At the DFT-PBEsol level, MnRhCoAl (space group P-42m) shows a volume of 12.3 Å³/atom.
At the DFT-PBEsol level, LuAgMo2O8 (space group P-3m1) shows a volume of 16.1 Å³/atom.
According to EAM (force field), TiMo4Al (space group C2/m) has a volume of 16.1 Å³/atom.
At the DFT-r2SCAN level, Ga2Al3AsSb4 (space group Cm) (-1% uniaxial strain along [010]) shows a volume of 27.8 Å³/atom.
At the DFT-PBEsol level, NiAgSn6 (space group P-3) shows a volume of 23.4 Å³/atom.
According to DFT-PBEsol, Gd2Cu2In (space group P4/mbm) has a volume of 20.8 Å³/atom.
At the HSE12 level, MgTiAg4 (space group Cmmm) (+1.5% uniaxial strain along [100]) shows a volume of 17.4 Å³/atom.
According to DFT-r2SCAN, Ti6TaAl5 (space group Cmmm) has a volume of 16.3 Å³/atom.
At the DFT-r2SCAN level, Lu4ZrAg5 (space group P4/mmm) shows a volume of 21.7 Å³/atom.
At the r2SCAN+D3(BJ) level, TiTeSe2 (space group Pm) (+1.2% uniaxial strain along [100]) shows a volume of 23.3 Å³/atom.
According to DFT-r2SCAN, WRh (space group Pmma) has a volume of 14.6 Å³/atom.
At the r2SCAN+rVV10 level, Ge2Mg2SeTe3 (space group P3m1) shows a volume of 32.2 Å³/atom.
According to DFT-PBEsol, Co3Pt2Si5 (space group C2/m) has a volume of 12.3 Å³/atom.
According to DFT-r2SCAN, Ta8Cr (space group I4/mmm) has a volume of 17.3 Å³/atom.
At the SevenNet-0 (machine-learned potential) level, beta-quartz-type aluminium orthophosphate (-2% biaxial strain in the (0001) plane) shows a volume of 14.3 Å³/atom. Measurements on unstrained AlPO4 (P3121) find a volume of 12.89 Å³/atom (diffraction).
According to DFT-HSE06, θ-aluminum(III) oxide (+1.2% uniaxial strain along [100]) has a volume of 9.4 Å³/atom. Measurements on unstrained Al2O3 (C2/m) find a volume of 9.37 Å³/atom (diffraction).